Computed values

| compound | symmetry | system | theory | remark | result | experiment |
|---|---|---|---|---|---|---|
| Ca6NiZnSn | Immm | - | r2SCAN | - | ρ 3.03 g cm⁻³; energy above the lowest-energy combination of other phases 45 meV per atom; cohesive energy 2.72 eV per atom; DOS at EF 0.54 per eV per atom | - |
| lithium chromium oxide | P3m1 | - | r2SCAN+U | - | ΔEf -2.37 eV per atom | - |
| Ba3VO3(BO3) | P-1 | - | r2SCAN+U | - | magnetic moment 0.00 μ_B/atom | - |
| Ba9Pd | P21/m | - | r2SCAN | - | magnetic moment 0.00 μ_B/atom | - |
| Li2AuP | C2/c | - | HSEsol | - | calculated smallest direct gap 0.24 eV; ρ 5.70 g cm⁻³; energy above the lowest-energy combination of other phases 13 meV per atom | - |
| CaUF6 | P21/m | - | r2SCAN | - | ΔEf -4.14 eV per atom | - |
| hexagonal BaVS3 | P63/mmc | - | r2SCAN | - | mean atomic volume 22.4 Å³/atom | volume = 21.97 Å³/atom (diffraction) |
| CsTcH8 | P2/m | - | r2SCAN | - | mean atomic volume 12.3 Å³/atom | - |
| Nb4Co7Ga4 | I-42m | - | r2SCAN | the magnetic order is undecided | largest local moment 1.37 μ_B; magnetization 0.34 T; Fermi-level spin polarization magnitude 29 %; energy advantage of parallel spin alignment over the best alternative arrangement 2 meV per magnetic atom | - |
| HfNi4Si2 | P42/mnm | spin-restricted | r2SCAN | - | bulk modulus B0 205 GPa | - |
| bismuth oxide | R-3c | - | rev-vdW-DF2 | - | ΔEf -1.29 eV per atom | Bi2O3 (P21/c): formation enthalpy = -573.9 kJ/mol |
| Cr3V3O10 | P-1 | - | r2SCAN+U | - | ρ 4.83 g cm⁻³ | - |
| HgVO3 | Pnma | - | r2SCAN+U | - | largest local moment 0.80 μ_B; magnetization 0.00 T; energy advantage of parallel spin alignment over the best alternative arrangement -8 meV per magnetic atom | - |
| Rb2GeS3 | C2/m | - | PBE | - | mean atomic volume 32.5 Å³/atom | volume = 30.40 Å³/atom (296 K, diffraction) |
| TlInO2 | Ima2 | - | r2SCAN+rVV10 | - | ΔEf -1.31 eV per atom | - |
| Na2FeO3 | P1 | - | r2SCAN+U | - | largest local moment 3.81 μ_B; magnetization 0.23 T; energy advantage of parallel spin alignment over the best alternative arrangement -14 meV per magnetic atom | - |